Simulation summary

We ran PET-OMat-S (machine-learned potential) on TiWZn₆ [P4/mmm] and found that its volume is 15 Å³ per atom.

When Lu₂O₃ (lutetium(III) oxide) [R3̄c] is calculated with DFT (PBEsol), the volume is 14 Å³ per atom. Measurements on Lu2O3 (I213) find a volume of 13.94 Å³/atom (diffraction).

We ran DFT (PBE) on InAl₂NP₂ [P3m1] and found that its volume is 19 Å³ per atom.

When Ni3TeO6 [R3] (spins ferromagnetic) is calculated with r2SCAN meta-GGA, the volume is 10 Å³ per atom. Experimentally, Ni3TeO6 (R3) has a volume of 10.34 Å³/atom (diffraction).